DFT results

[DFT (LDA)] RuCo2 in P-3m1, (0001) surface plane, film 18.3 angstroms in thickness (remark: not the ground state): work function φ = 5.3 eV
[DFT-r2SCAN] Zr2Ti2NbN5 in C2/m, (100) surface plane, film 8.9 angstroms in thickness: work function φ = 3.6 eV
[DFT-r2SCAN] Y2AlSi2 in Immm, (100) surface plane, film 8.1 angstroms in thickness: work function φ = 3.7 eV
[BLYP] WIrO4 in Cmmm, (100) surface plane, film 6.6 angstroms in thickness: work function φ = 5.4 eV
[rev-vdW-DF2] orthorhombic WTe2, two-dimensional structure, layer number N = 1: work function φ = 4.4 eV [measured: WTe2 (Pmn21): work function = 4.9 eV ((001) face, laser ARPES)]
[DFT-PBEsol] WSiC2 in P63mc, (11-20) surface plane, film 6.2 angstroms in thickness: work function φ = 4.8 eV
[revPBE] TiAu3 in I4/mmm, (100) surface plane, film 8.5 angstroms in thickness: work function φ = 4.6 eV
[DFT-PBEsol] ThCr2Si2-type BaPd2As2, (100) surface plane, film 6.7 angstroms in thickness: work function φ = 3.7 eV
[DFT-PBEsol] HfZrTi2N4 in R-3m, (11-20) surface plane, film 7.8 angstroms in thickness: work function φ = 3.1 eV
[DFT (LDA)] Cd3S2Se in P-3m1, (11-20) surface plane, film 5.8 angstroms in thickness: work function φ = 5.2 eV
[DFT-PBE] CuAl3 in Pm-3m, (111) surface plane, film 9.0 angstroms in thickness: work function φ = 4.0 eV
[DFT-r2SCAN] PdNiGaAs in Pmn21, (010) surface plane, film 16.9 angstroms in thickness: work function φ = 4.9 eV